Calculated properties

Calculations on Cd1 F24 Mn7 Ni4 (Cmm2, orthorhombic) with r2SCAN+U yield a volume of 12.7 Å³ per atom.

With DFT (r2SCAN), we obtain for La2 Mo1 O6 (P2_1/c, monoclinic) a volume of 12.7 Å³ per atom. When La2 Mo1 O6 (I-42m) is measured, the volume is 14.85 Å³/atom (diffraction).